{"formula": "tetragonal O8 Se2 Th5", "sg": "#139", "xc": "a Pourbaix diagram (r2SCAN, with tabulated energies of ions and oxides)", "maximum percentage of non-O, non-H atoms lost to dissolution or gas evolution at pH 7 from −0.7 to 0.7 V [%]": 29, "Pilling–Bedworth ratio for the O-containing solids formed at the material's least stable point from −0.7 to 0.7 V at pH 7": 0.9, "maximum Pourbaix decomposition energy at pH 7 from −0.7 to 0.7 V [eV atom⁻¹]": 0.30}